Simulation summary

According to MACE-MPA-0 (machine-learned potential), Sr2TiSnO6 [P4/mmm] (P4/mmm order with 33% unlike pairs) has a ΔE relative to the Fm-3m configuration of 17.39 meV/atom.
At the r2SCAN meta-GGA level, wurtzite InP (-1% [0001] uniaxial strain) shows a frequency of the lowest Γ-point optical mode (negative values denote imaginary frequencies) of 52.95 1/cm.
At the DFT (PBEsol) level, Cs2AgSbCl6 double perovskite [Fm-3m] (+1.8% shear strain between [110] and [001]) (remark: without LO-TO splitting) shows a maximum zone-center phonon frequency (no LO-TO splitting) of 269 1/cm. In experiments on unstrained Cs2AgSbCl6 (Fm-3m), the highest zone-centre phonon is 288 cm⁻¹ (powder, Raman).
At the AM05 level, HgAgNaTe2 [P-4m2, no. 115] (remark: without LO-TO splitting) shows a maximum zone-center phonon frequency (no LO-TO splitting) of 193 1/cm.
According to PBE+U, GdCuS2 [P21/c] has a largest on-site spin moment of 6.870 μB.
At the SevenNet-l3i5 (machine-learned potential) level, HfTiW2Mo2 [Imm2] (-1% biaxial strain in the (001) plane) shows an atomic volume of 17.8 Å^3/atom.
According to MACE-MPA-0 (machine-learned potential), Bi2GaTl [P-4m2, no. 115] (remark: doubtful) has a frequency of the lowest Γ-point optical mode (negative values denote imaginary frequencies) of -28.88 1/cm.
According to vdW-DF-cx, Sn3SrO4 [Cm, no. 8] (remark: doubtful) has a directionally averaged hole effective mass (harmonic mean) of 1.038 mₑ.
At the DFT (PBE) level, PbGe2SiO8 [Pmmm, no. 47] (in the unit cell of SnGe2SiO8) shows a calculated E_gap of 0.60 eV.
At the DFT (PBEsol) level, Sn2CuPdNi4 [R-3m, no. 166] shows an atomic volume of 13.2 Å^3/atom.
At the GLLB-SC level, TiSiO4 [Cmmm, no. 65] shows a calculated E_gap of 2.95 eV.
At the DFT (PBEsol) level, LaSb5O12 [R-3m, no. 166] (under biaxial strain of +2.4% in the (0001) plane) shows an out-of-plane strain normal to (0001) of -1.514 %.
At the revPBE level, trigonal BaSi2 shows a frequency of the lowest Γ-point optical mode (negative values denote imaginary frequencies) of 130.3 1/cm.
According to DFT (PBEsol), zinc-blende MgSe [F-43m, no. 216] has an isotropic shear modulus μ (Hill approximation) of 14.95 GPa, a Young's modulus (Voigt–Reuss–Hill average) of 40.62 GPa, a C11 of 58.85 GPa, a C12 of 42.29 GPa and a C44 of 22.20 GPa.
At the TPSS level, SrPbZr2O6 [Pmm2] shows a calculated E_gap of 3.41 eV.
According to r2SCAN meta-GGA, MoReO6 [P4/nmm, no. 129] (under biaxial strain of -3% in the (001) plane) has an atomic volume of 13.4 Å^3/atom.